DFT results

formula, space group, case, theory, result, observed
YKTe2, No. 166, -, r2SCAN+rVV10, bulk modulus 32 GPa, -
LaGaSe2, Pm, -, r2SCAN+rVV10, magnetic moment 0.00 μB/atom, -
V2Ti2C3, No. 166, -, r2SCAN, formation energy -0.80 eV/atom, -
Bi2O3, P-421c, -, r2SCAN+rVV10, density 9.25 g/cm³; energy above competing phases 13 meV/atom; cohesive energy 4.06 eV/atom, "density 9.14 g/cm³ (β, tetragonal); Bi2O3 (P21/c): cohesive energy 3.61 eV per atom (heats of formation)"
BaAu2Cd5, Immm, -, r2SCAN, shear modulus 18 GPa; Young's modulus 48 GPa, -
Ga2Si2O7, No. 14, -, DD-r2SCANH with spin-orbit coupling, theoretical band gap 7.76 eV, -
chalcopyrite silver aluminum telluride(211) surface, -, -, r2SCAN, surface energy 0.41 J/m2, -
SnSc2Sb, No. 63, -, "phonons alone in r2SCAN, at 300 K", mean free path of electrons at 300 K in r2SCAN 10.0 nm, -
Pb3HgZr5, No. 193, -, r2SCAN, shear modulus 59 GPa; Young's modulus 149 GPa, -
GaRuCoTi, No. 216, -, r2SCAN, volume 13.0 Å³/atom, -
mullite-type Ga4Bi2O9, -, -, r2SCAN+rVV10, shear modulus 58 GPa; Young's modulus 148 GPa, -
ScV2O4, I41/amd, -, r2SCAN, largest atomic moment 1.80 μB; magnetisation 0.00 T; size of the spin polarisation at Fermi level 0.00 %; lead of parallel spins over the best other order -115 meV per magnetic atom, -
chalcopyrite cadmium silicon phosphide, -, -, the RPA on the bulk modulus (on r2SCAN's orbitals), bulk modulus by the RPA 86.7 GPa, bulk modulus 97 GPa (chalcopyrite)
cyclododecasulfur (sulfur), -, -, r2SCAN+rVV10, volume 25.5 Å³/atom, volume 26.05 Å³/atom (diffraction)
RaGe, No. 63, -, r2SCAN, shear modulus 18 GPa; Young's modulus 44 GPa, -
Cs3OBr, No. 194, -, r2SCAN+rVV10, magnetic moment 0.00 μB/atom, -
BeSeO4 (beryllium selenate), No. 82, -, r2SCAN, density 3.27 g/cm³; energy above competing phases -63 meV/atom; cohesive energy 4.38 eV/atom, -
PtLaSi2(001) surface, No. 63, -, r2SCAN, work function 3.82 eV, -
In8BiP7, F-43m, -, r2SCAN+rVV10, magnetic moment 0.00 μB/atom, -
As2I4 (diarsenic tetraiodide), No. 2, -, HSE06, theoretical band gap 2.05 eV, -
WLuO4, No. 13, -, r2SCAN+U, formation energy -2.95 eV/atom, -
Ti2Zr, No. 191, -, r2SCAN, volume 19.6 Å³/atom, -
VCu3O6, No. 36, -, r2SCAN+U, formation energy -1.23 eV/atom, -
Rh4YGe6, No. 121, -, r2SCAN, magnetic moment 0.00 μB/atom, -
Mg4Rh3Ag, R-3m, (11-20) surface, r2SCAN, surface energy 1.51 J/m2, -
orthorhombic cobalt monophosphide, -, -, the RPA on formation and cohesion (on r2SCAN's orbitals), cohesive energy by the RPA 4.25 eV per atom, -
Nb3B2(110) surface, No. 127, -, r2SCAN, work function 3.63 eV, Nb3B2 (P4/mbm): work function 3.37 eV (298 K)
PdMn2B, No. 63, -, PBEsol, density 8.88 g/cm³; energy above competing phases 239 meV/atom; states at Fermi level 0.50 per eV per atom, -
CsBiO2, C2/c, -, r2SCAN, formation energy -1.45 eV/atom, -
Rh7Tb3Si4(112) surface, No. 12, -, r2SCAN, surface energy 1.65 J/m2, -
Sr2Ti6O13, C2/m, -, r2SCAN, magnetic moment 0.00 μB/atom, -
Y3C2, No. 164, -, r2SCAN, logarithmic mean energy of the phonons that couple in r2SCAN 23.7 meV; product of λ and the phonons' mean square energy in r2SCAN 190 meV², -